Simulation summary

Experimentally, YTaO4 (P2/c) has an optical gap of 5.1 eV (at an unstated temperature, from absorption and luminescence, on a powder).
Task: estimate the HSE06@PBE result for M'-yttrium tantalate (space group P2/c, monoclinic).
Answer: theoretical electronic band gap 5.97 eV

When GaN (wurtzite, P63mc) is measured, the band gap is 3.42 eV.
Q: What does GW (G₀W₀@PBEsol) give for gallium nitride (space group P63/mmc, hexagonal)?
A: The theoretical electronic band gap is 2.42 eV.

Q: What does DFT (r2SCAN) give for AuAg (space group Pm-3m)?
A: The theoretical electronic band gap is 0.00 eV.

As measured, Ba2 O6 Ti1 Zr1 (alloy, Pm-3m) at ambient pressure has a band gap of 3.3 eV (diffuse reflectance).
Task: estimate the DFT-PBEsol result for Ba2 O6 Ti1 Zr1 (space group P4/mmm, tetragonal) (at a pressure of 8 GPa).
Answer: theoretical electronic band gap 1.89 eV

Task: estimate the DFT-PBE result for Cs3 F7 Ti1 (space group P4/mbm, tetragonal) (-2.4% isotropic strain within the (001) plane).
Answer: theoretical electronic band gap 3.12 eV

Task: estimate the PW91 result for an isolated sheet of Bi3 Ga1 In2 S9.
Answer: theoretical electronic band gap 1.27 eV

Task: estimate the DFT (LDA) result for Ge9Si (space group R3m) (+1.2% biaxial strain in the (0001) plane).
Answer: theoretical electronic band gap 0.00 eV

In experiments on V3Pb (Pm-3n), the band gap is 0 eV (A15, a metal, no gap).
Task: estimate the LDA (VWN) result for A15 V3Pb (space group Pm-3n, cubic).
Answer: theoretical electronic band gap 0.00 eV

Task: estimate the DFT-PBE result for Al2 Ga1 In1 O6 (space group P-6m2, hexagonal) (cell parameters taken from Sc2InGaO6).
Answer: theoretical electronic band gap 1.41 eV

Q: What does revPBE give for As2 Bi1 Cl2 Li3 (space group Fmm2, orthorhombic) (at a pressure of 3 GPa)?
A: The theoretical electronic band gap is 0.00 eV.

Q: What does DFT-PBE give for Mg2Ni3P (space group R-3m) (+1% uniaxial strain along [0001])?
A: The theoretical electronic band gap is 0.00 eV.

Task: estimate the vdW-DF-cx result for N2 Nb1 Ta1 (space group P-6m2, hexagonal) (+1.8% [1-100]/[0001] shear strain).
Answer: theoretical electronic band gap 0.00 eV

Task: estimate the LDA (VWN) result for La3 O6 Y1 (space group R-3, rhombohedral).
Answer: theoretical electronic band gap 3.65 eV

Q: What does PBE+D3(BJ) give for Mo3 Te8 W1 (space group Pm, monoclinic) (at a pressure of 8 GPa)?
A: The theoretical electronic band gap is 0.00 eV.

Q: What does GW (G₀W₀@PBE) give for cubic RbPbI3 (space group Pm-3m)?
A: The theoretical electronic band gap is 2.19 eV.

Q: What does PBE+D4 give for an isolated sheet of Bi2 Se1 Te2?
A: The theoretical electronic band gap is 1.14 eV.

Task: estimate the PW91 result for Hf1 Ta1 (space group P4/mmm, tetragonal) (cell parameters taken from NbTa).
Answer: theoretical electronic band gap 0.00 eV

Q: What does HSE06@PBE give for CsRbPtCl6 (space group F-43m) (at 8 GPa)?
A: The theoretical electronic band gap is 2.68 eV.

Task: estimate the PBEsol+SOC result for Ge1 Ru1 Se4 (space group Cmmm, orthorhombic).
Answer: theoretical electronic band gap 0.00 eV

Task: estimate the AM05 result for N3 Sc2 Y1 (space group I4/mmm, tetragonal).
Answer: theoretical electronic band gap 0.00 eV

As measured, InTe (tetragonal TlSe-type, I4/mcm) has a band gap of 0.4 eV (77 K, scanning tunnelling spectroscopy).
Task: estimate the PBEsol+D3(BJ) result for InTe (space group C2/m) (remark: doubtful: the gap is so narrow that the bands may be crossed or inverted).
Answer: theoretical electronic band gap 0.02 eV

Task: estimate the rev-vdW-DF2 result for Mg2 P2 Sr1 (space group P-3m1, trigonal).
Answer: theoretical electronic band gap 1.44 eV

Q: What does LDA+U give for O1 Pb1 S1 (space group P4/nmm, tetragonal) (cell parameters taken from MoOS)?
A: The theoretical electronic band gap is 0.00 eV.

Task: estimate the DFT-PBEsol result for Si4 Ti3 V1 (space group Pmmm, orthorhombic) (ε = +2.4% along [100], all other strain components zero).
Answer: theoretical electronic band gap 0.00 eV

Q: What does hybrid DFT (HSE06) give for Ge1 O2 Sn1 (space group Cmc21, orthorhombic) (at a pressure of 1 GPa)?
A: The theoretical electronic band gap is 2.12 eV.

Task: estimate the DFT-PBE result for Li2 O6 Ti1 W1 (space group R3, rhombohedral) (at a pressure of 6 GPa).
Answer: theoretical electronic band gap 3.66 eV

Task: estimate the DFT-PBE result for Al1 Cu2 In1 O4 (space group Imm2, orthorhombic) (+1% isotropic strain within the (100) plane).
Answer: theoretical electronic band gap 0.78 eV

Task: estimate the DFT-PBEsol result for In2Ga2AlN5 (space group Imm2) (+2% biaxial strain in the (001) plane).
Answer: theoretical electronic band gap 0.86 eV

Task: estimate the DFT-PBE result for Cd5 Hg1 Se8 Zn2 (space group P3m1, trigonal) (-2% uniaxial strain parallel to [0001]).
Answer: theoretical electronic band gap 0.23 eV

Measurements on GaSb (F-43m) find a band gap of 0.73 eV (zincblende, 300 K).
Q: What does hybrid DFT (HSE06) give for gallium antimonide?
A: The theoretical electronic band gap is 0.29 eV.

Task: estimate the LAK result for TiSn3S7Se (space group P3m1).
Answer: theoretical electronic band gap 0.55 eV

When unstrained TiO2 (rutile, P42/mnm) is measured, the band gap is 3.0 eV (bulk).
Task: estimate the GW (G₀W₀@PBE) result for rutile titanium dioxide (space group P42/mnm, tetragonal) (-2.4% uniaxial strain parallel to [001]).
Answer: theoretical electronic band gap 3.19 eV